DFT results

Measurements on MoSSe (Janus 2H-type monolayer, P3m1) find a highest zone-centre phonon of 444 cm⁻¹ (monolayer, 10 K, Raman). When hexagonal MoSSe in P-6m2 (shear strain of +4.5% between the [11-20] and [1-100] directions) is calculated with GFN1-xTB (tight binding) (remark: without LO-TO splitting), the highest optical phonon frequency at Γ is 390 cm-1.
When a sheet of ScGeBiTe4 is calculated with r2SCAN meta-GGA, the electron effective mass m* is 0.51 m0.